[PET-MAD-S 1.6 (machine-learned potential)] VNbCN (space group P-6m2, #187): mean atomic volume = 11.7 Å3/atom
[DFT-LDA] ordered Cs0.5Na0.5F (space group R-3m, #166): mean atomic volume = 17.4 Å3/atom
[MACE-MPA-0 (machine-learned potential)] SrSm (space group R-3m, #166): mean atomic volume = 41.8 Å3/atom
[DFT (PBE)] La2Ta2O9 (space group C2/m, #12): mean atomic volume = 15.0 Å3/atom
[PET-OMat-S (machine-learned potential)] Mg3Zn5S7Se (space group P3m1, #156), -1% biaxial strain parallel to (11-20): mean atomic volume = 21.5 Å3/atom
[PET-MAD-S 1.6 (machine-learned potential)] ordered Cd0.2Zn0.8Se (space group I-4m2, #119): mean atomic volume = 23.9 Å3/atom
[PBE+D3(BJ)] NaCl-type caesium iodide, +3% biaxial strain parallel to (001): mean atomic volume = 60.7 Å3/atom [observed: unstrained CsI (Pm-3m): volume 47.62 Å³/atom (diffraction)]
[DFT (PBE)] Co2ZrSnH6 (space group Amm2, #38), FM ordering: mean atomic volume = 8.8 Å3/atom
[CHGNet 0.3.0+D3(BJ) (machine-learned potential)] tritantalum pentanitride (space group Cmcm, #63), -1.2% biaxial strain parallel to (001): mean atomic volume = 12.7 Å3/atom [observed: unstrained Ta3N5 (Cmcm): volume 12.73 Å³/atom (diffraction)]
[DFT (PBEsol)] ZrSi3C2Ge2 (space group P3m1, #156), 10 GPa: mean atomic volume = 13.8 Å3/atom
[PET-MAD-S 1.6 (machine-learned potential)] PbZn4S5 (space group I-4m2): mean atomic volume = 22.1 Å3/atom
[SevenNet-l3i5 (machine-learned potential)] TaPbSe2 (space group P-6m2), -2% uniaxial strain along [11-20]: mean atomic volume = 24.4 Å3/atom [observed: unstrained TaPbSe2 (P-6m2): volume 23.96 Å³/atom (diffraction)]
[DFT (PBEsol)] SrCaRu2O6 (space group I-42m, #121), +1% biaxial strain parallel to (001): mean atomic volume = 11.6 Å3/atom
[PET-OMat-S (machine-learned potential)] SrNiOTe (space group Cmcm, #63), 6 GPa (remark: doubtful: it relaxed to a cell whose proportions differ from the given one's by over 8%): mean atomic volume = 19.9 Å3/atom
[DFT (PBE)] MgAl2CGe (space group P3m1, #156), +2.4% axial strain in the [0001] direction: mean atomic volume = 15.9 Å3/atom
[PET-OMat-S (machine-learned potential)] IrPt2NiSi4 (space group Pm, #6), -1.5% biaxial strain parallel to (100): mean atomic volume = 14.1 Å3/atom